DFT results

SevenNet-l3i5 (machine-learned potential) run on ordered AlAs0.5Sb0.5 (space group P-4m2, no. 115), biaxially strained by +3% in the (001) plane, cell otherwise fixed finished: E_strain = 17.56 meV atom⁻¹, mean in-plane stress (negative in compression) = 3.226 GPa
DFT (PBEsol) run on Pd1 Si1 (space group P63/mmc, no. 194) finished: C33 = 267.1 GPa, C44 = 83.77 GPa, Poisson's ratio (Voigt–Reuss–Hill average) = 0.408
PBE+U run on Co2 Cr1 Na3 O6 (space group C2/m, no. 12) finished: average volume per atom = 10.0 Å³/atom
r2SCAN meta-GGA run on Ge1 Mg2 S4 Zn1 (space group P4mm, no. 99), [100]–[001] shear strain: +4.5% (remark: doubtful: the cells may differ in a second way, such as a distortion that only some of them made, so their differences needn't come from the stated change) finished: average distance from each atom to its closest neighbor = 2.508 Å, shortest Ge–neighbor distance in the first coordination shell = 2.489 Å
DFT (PBEsol) run on ordered TiNb0.5Ta0.5Si2 (space group Pmmm, no. 47) finished: density of states N(E) averaged over approximately E_F ± 0.2 eV = 0.538 states/eV per atom
r2SCAN meta-GGA run on pyrite platinum diphosphide finished: average volume per atom = 15.6 Å³/atom [measured: volume = 15.40 Å³/atom (diffraction)]
DFT-LDA run on Cu1 Ga4 Ru1 (space group Pmmm, no. 47), (001) biaxial strain, ε = -0.75% finished: distance from Cu to its farthest first-shell neighbor = 2.526 Å, strain perpendicular to the (001) plane = 0.580 %
DFT (PBEsol) run on ordered Hf0.5Zr0.5NbSe4, atomically thin sheet finished: work function Φ = 5.05 eV